Calculated properties

According to PET-OMat-S (machine-learned potential), monoclinic MnSb4 (space group C2/m) has a volume of 27 Å³/atom. At the PW91 level, the wurtzite GaP(10-10) surface (space group P63mc) (film thickness 13.3 Å) shows a surface energy of 0.6 J/m2. In experiments on GaP (F-43m), the surface energy is 0.94 J/m² ((110) face, fracture energy, fracture experiments). At the r²SCAN level, bromine replacing sulfur (3-fold site) in a sheet of Bi2S3 (substituted fraction x = 1/18) shows a lattice constant a of 4.071 Å, a lattice constant b of 9.490 Å, a height between the outermost atoms of 6.138 Å, a mean distance from the doped site to its 3 nearest neighbours of 3.086 Å and a change in area per atom of 3.068 %. At the GGA-PBE level, 4H-Au shows a density of states within about 0.2 eV of the Fermi level of 0.286 states/eV per atom and a mean Fermi velocity of 13.61 10⁵ m/s. At the GGA-PBEsol level, a neutral vacant aluminum site in zinc blende AlSb (supercell size: 32 atoms) (remark: doubtful: the moment doesn't fit the electron count, so bands are partly filled on this k-mesh) shows a calculated widest gap near the Fermi level of 0.852 eV and a calculated gap between filled and empty levels of 0.000 eV. Experiment gives undoped AlSb (sphalerite, F-43m) a band gap of 1.6 eV (298 K). At the SevenNet-0 (machine-learned potential) level, tetragonal Cu2BaAs2 (space group I4/mmm) shows a volume of 21 Å³/atom. According to PBEsol+D3(BJ), an atomically thin sheet of rhombohedral InSe (space group R3m) (layer count 2) has an electron affinity of 4.4 eV. Measurements on InSe (layered, R3m) find an electron affinity of 4.45 eV (few layers). According to GGA-PBEsol, the (010) surface of MgZnO2 (space group Cm) (6.5 Å film) has a surface energy of 1.3 J/m2. At the PET-OMAD-S+D3(BJ) (machine-learned potential) level, cubic Cd3ZnS4 (space group P-43m) shows a volume of 23 Å³/atom. According to r²SCAN, a neutral vacant nickel site (site 2 of 3) in monoclinic Ni3PtSi4 (space group Pm) (32 atoms per supercell, pure elements as reference) (remark: doubtful: it includes the strain energy of another functional's geometry) has a formation energy of 2.0 eV. At the GGA-PBE level, gallium replacing aluminum in tetragonal Al2CuNi (space group P4/mmm) (doped with 6.25% gallium) shows a lattice constant a of 2.924 Å, a lattice constant c of 5.942 Å, a mean distance from the doped site to its 14 nearest neighbours of 2.726 Å and a change in volume per atom of 0.140 %. According to GGA-PBEsol, the hexagonal Zn2SSe(10-10) surface (space group P63mc) (film thickness 13.4 Å) has an electron affinity of 4.0 eV. According to WC, monoclinic Nb2YLaO8 (space group C2) has a calculated widest gap near the Fermi level of 3.558 eV and a calculated gap between filled and empty levels of 3.558 eV. At the PBE+D3 level, the (11-20) surface of CuPt-ordered GaAlAs2 (space group R3m) (10.1 Å film) shows a calculated band gap of 0.8 eV. According to HSE, the trigonal Si3GeSn2(11-20) surface (space group P3m1) (4.2-Å-thick slab passivated with hydrogen) has an electron affinity of 2.8 eV. According to GGA-PBEsol, rhombohedral GaInSc2O6 (space group R3) has a transverse speed of sound in a polycrystal of 3.704 km/s and an elastic Debye temperature of 549.3 K. According to DFT-LDA, the (0001) surface of hexagonal La2O3 (space group P-3m1) (6.0 Å film) has a calculated smallest direct gap of 4.029 eV. As measured, La2O3 (C-form, Ia-3) has an optical gap of 5.6 eV (film, onset of strong absorption, UV absorption edge). According to PBE+D3(BJ), hexagonal WSSe (space group P-6m2) has a lattice constant a of 3.214 Å, a lattice constant c of 12.47 Å, a density of 8.780 g/cm³, a mean distance to the nearest neighbour of 2.473 Å and a mean distance from W to its 6 nearest neighbours of 2.473 Å. At the DFT-LDA level, a neutral vacant niobium site in monoclinic NbTaC (space group P2/m) (24 atoms per supercell, pure elements as reference) shows a formation energy of 5.2 eV. According to HSE06@PBE, a neutral Si vacancy (site 1 of 7) in SnSi7C8 (space group Pm) (32-atom cell) has a calculated widest gap near the Fermi level of 0.929 eV and a calculated gap between filled and empty levels of 0.535 eV. According to PET-MAD-S 1.6 (machine-learned potential), RhRu2 (space group P-3m1) has a volume of 14 Å³/atom. According to GGA-PBE, orthorhombic Nb2MoTaHfC5 (space group Imm2) has a density of 10.31 g/cm³, a mean distance to the nearest neighbour of 2.222 Å, a lattice constant a of 3.169 Å, a lattice constant b of 4.494 Å, a lattice constant c of 15.86 Å and a mean distance from Ta to its 6 nearest neighbours of 2.241 Å. At the GGA-PBEsol level, a neutral vacant titanium site (site 3 of 3) in monoclinic Ti5CP4 (space group C2/m) (supercell size: 30 atoms) shows a mean outward shift of the defect site's first shell of neighbours of -0.008 Å and a largest shift of a host atom of 0.174 Å. According to r²SCAN, a neutral vacant germanium site (site 4 of 5) in monoclinic SnGe5N8 (space group Pm) (28 atoms per supercell, pure elements as reference) has a formation energy of 8.9 eV. According to r²SCAN+D3(BJ), phosphorus replacing selenium (site 3 of 3) in trigonal SnGeSSe3 (space group P3m1) (substituted fraction x = 1/12) has a substitution energy of 1.6 eV. At the DFT-LDA level, the orthorhombic CrCS(100) surface (space group Pmn21) (film thickness 7.2 Å) (remark: doubtful: the cell's symmetry or starting geometry may have kept it from a lower structure) shows a surface energy of 1.3 J/m2. According to r²SCAN, a neutral copper interstitial defect in tetragonal Mo2PbCaO8 (space group I-4) (supercell size: 24 atoms) has a calculated widest gap near the Fermi level of 1.338 eV and a calculated gap between filled and empty levels of 0.085 eV. According to rSCAN, an atomically thin sheet of rhombohedral MoSeTe (space group R3m) (layer count 2) (remark: doubtful) has an ionization potential of 5.7 eV. According to rigid-ion Morse (force field), the (010) surface of MgZn2O3 (space group Imm2) (4.8 Å film) has a surface energy of 1.3 J/m2. According to GGA-PBEsol, the (100) surface of HfO2 (space group P42/nmc) (8.9 Å film) has a surface energy of 1.6 J/m2. At the GGA-PBE level, the tetragonal NbTi2N3(001) surface (space group I4/mmm) (film thickness 19.4 Å) shows a calculated band gap of 0.0 eV. At the DFT-LDA level, tetragonal Ti2CO2 (space group I-4m2) shows a calculated widest gap near the Fermi level of 0.784 eV and a calculated gap between filled and empty levels of 0.784 eV.